tetragonal germanium dioxide [I4/m] by PET-OMat-S (machine-learned potential) → mean phonon thermal conductivity κ_ph at a temperature of 300 K 18.86 W/(m·K), basal-plane (⊥ c) lattice thermal conductivity at T = 300 K 12.84 W/(m·K), c-axis component of the lattice thermal conductivity tensor at 300 K 30.91 W/(m·K), Tr(κ_L)/3 at 300 K with zero isotopic mass variance 19.34 W/(m·K); vs experiment: GeO2 (P42/mnm): thermal conductivity 52.9 W/(m K) (film, 1100 nm, along c, 300 K, time-domain thermoreflectance)
orthorhombic NaAgO [Cmme] by GGA-PBEsol → lowest q = 0 optical phonon frequency ν_opt (minus sign if imaginary) 89.67 cm-1